Q: What does rigid-ion Morse (force field) give for Ca2SnO4 (space group Pbam) (at 12 GPa)?
A: The V/N is 12.2 Å3/atom.
As measured, Ca2SnO4 (Pbam) at ambient pressure has a volume of 13.02 Å³/atom (diffraction).

Q: What does DD-RSH-CAM give for tetragonal Mg2CdZn2S5 (space group I-4m2) (under biaxial strain of +1.5% in the (001) plane)?
A: The calculated energy gap is 4.05 eV.

Task: estimate the r2SCAN result for trigonal TaTi3Sb2P2 (space group P3m1).
Answer: ΔE_f -0.88 eV/atom

Q: What does PET-OMAD-S (machine-learned potential) give for InGaAlN3 (space group Cm)?
A: The V/N is 12.3 Å3/atom.

Q: What does PBEsol give for monoclinic In6Al2N5As3 (space group Cm)?
A: The V/N is 17.8 Å3/atom.

Q: What does PBEsol give for orthorhombic Mg2AuGa3 (space group Pmm2) (remark: doubtful)?
A: The electronic DOS in a window of about ±0.2 eV centered on the Fermi energy is 0.316 states/eV per atom.

Q: What does PBEsol+SOC give for orthorhombic GaHI (space group Immm)?
A: The electron effective mass m* is 0.29 m_0.

Q: What does PET-OMat-S (machine-learned potential) give for tetragonal Mg2CuGaSe4 (space group I-42m)?
A: The bulk modulus is 52 GPa.

Q: What does rev-vdW-DF2 give for orthorhombic SnO (space group Pmn2_1) (+2.4% [100]/[001] shear strain) (remark: doubtful: it relaxed to a cell whose proportions differ from the given one's by over 8%)?
A: The ΔE vs. the undeformed cell is 0.666 meV/atom and the stress in shear is 0.459 GPa.

Task: estimate the LDA result for rhombohedral Ti2NiAl3 (space group R-3m).
Answer: V/N 14.2 Å3/atom

Task: estimate the HSE06 result for TaNbCo6 (space group Fm-3m).
Answer: V/N 11.5 Å3/atom

Task: estimate the PBEsol result for monoclinic Ge3SSe2 (space group C2/c).
Answer: bulk modulus 68 GPa

Task: estimate the r2SCAN result for MgB2GeN4 (space group I-42m) (at 16 GPa) (remark: without LO-TO splitting).
Answer: top zone-centre optical mode 989 cm⁻¹

Q: What does HSE06 give for cubic CrMnCoSi (space group F-43m) (remark: doubtful)?
A: The electronic DOS in a window of about ±0.2 eV centered on the Fermi energy is 0.141 states/eV per atom, the spin polarization near E_F is 100 % and the maximum atom-resolved spin moment is 3.633 μB.

Q: What does PET-OMAD-S (machine-learned potential) give for tetragonal In3As2P (space group I-4m2)?
A: The Hill shear modulus is 26.67 GPa, the E_VRH is 69.03 GPa, the second-order elastic constant C11 is 98.41 GPa, the second-order elastic constant C12 is 24.76 GPa, the second-order elastic constant C13 is 44.55 GPa and the second-order elastic constant C33 is 78.69 GPa.

Q: What does r2SCAN give for hexagonal PtAgZn6 (space group P-6m2)?
A: The ΔE_f is -0.20 eV/atom.

Q: What does PBEsol give for ZrAgZn2 (space group P4/mmm)?
A: The basal-plane ρλ is 12.75 10⁻¹⁶ Ω m², the ρλ along the c-axis is 8.291 10⁻¹⁶ Ω m², the Voigt-Reuss-Hill Poisson ratio ν_VRH is 0.355, the aggregate compressional wave velocity V_P is 4.397 km s⁻¹, the transverse acoustic velocity v_T in polycrystalline form is 2.083 km s⁻¹ and the Debye temperature derived from elastic moduli is 271.6 K.

Task: estimate the r2SCAN result for orthorhombic Mg3HgO4 (space group Pmm2).
Answer: ΔE_f -2.17 eV/atom

Task: estimate the r2SCAN result for tetragonal W2IrRh (space group P4/mmm).
Answer: basal-plane ρλ 7.498 10⁻¹⁶ Ω m² and ρλ along the c-axis 11.64 10⁻¹⁶ Ω m²

Q: What does r2SCAN give for CrSnS2 (space group R-3m) (remark: not the ground state)?
A: The ΔE_f is -0.75 eV/atom.

Task: estimate the HSE06 result for tetragonal KAg2SbSe4 (space group I-42m).
Answer: calculated energy gap 1.09 eV

Q: What does r2SCAN-L give for orthorhombic MoCu5 (space group Cmmm) (remark: doubtful: it includes the strain energy of another functional's geometry)?
A: The ΔE_f is 0.25 eV/atom.

Task: estimate the SevenNet-l3i5 (machine-learned potential) result for cubic Hf3TaCN3 (space group Pm-3m).
Answer: aggregate compressional wave velocity V_P 5.715 km s⁻¹, transverse acoustic velocity v_T in polycrystalline form 3.048 km s⁻¹ and Debye temperature derived from elastic moduli 448.1 K

Task: estimate the PET-OMAD-S (machine-learned potential) result for cubic ZrAuIn (space group F-43m).
Answer: bulk modulus 114 GPa